Q: What does GGA-PBEsol give for HgMn<sub>3</sub>STe<sub>3</sub> (Amm2) (remark: not the ground state; without LO-TO splitting)?
A: The highest phonon wavenumber at q = 0 (without LO–TO splitting) is 301 cm-1.

Task: estimate the HISS result for Gd3ScO (Pm-3m) (remark: not the ground state; without LO-TO splitting).
Answer: highest phonon wavenumber at q = 0 (without LO–TO splitting) 263 cm-1

Task: estimate the sX-LDA result for hexagonal cadmium telluride (-1% [0001] uniaxial strain) (remark: without LO-TO splitting).
Answer: highest phonon wavenumber at q = 0 (without LO–TO splitting) 151 cm-1
As measured, unstrained CdTe (F-43m) has a highest zone-centre phonon of 141 cm⁻¹ (Raman scattering).

Q: What does r2SCAN meta-GGA give for MAX-phase niobium gallium carbide (biaxially strained by +1.5% in the (0001) plane) (remark: without LO-TO splitting)?
A: The highest phonon wavenumber at q = 0 (without LO–TO splitting) is 615 cm-1.

Q: What does SevenNet-l3i5 (machine-learned potential) give for VRh (Cmmm) (remark: without LO-TO splitting)?
A: The highest phonon wavenumber at q = 0 (without LO–TO splitting) is 251 cm-1.

Q: What does PET-OMat-S (machine-learned potential) give for ordered Ag<sub>2</sub>MgIn<sub>0.5</sub>Ga<sub>0.5</sub> (P4/mmm) (remark: without LO-TO splitting)?
A: The highest phonon wavenumber at q = 0 (without LO–TO splitting) is 223 cm-1.

Q: What does MACE-MPA-0 (machine-learned potential) give for CdPtSn2O6 (Cmmm) (remark: without LO-TO splitting)?
A: The highest phonon wavenumber at q = 0 (without LO–TO splitting) is 628 cm-1.

Task: estimate the PBEsol+D4 result for ceria (CeO2) (Fm-3m) (+1.5% shear strain between [001] and [110]) (remark: without LO-TO splitting).
Answer: highest phonon wavenumber at q = 0 (without LO–TO splitting) 441 cm-1
As measured, unstrained CeO2 (fluorite, Fm-3m) has a highest zone-centre phonon of 465 cm⁻¹.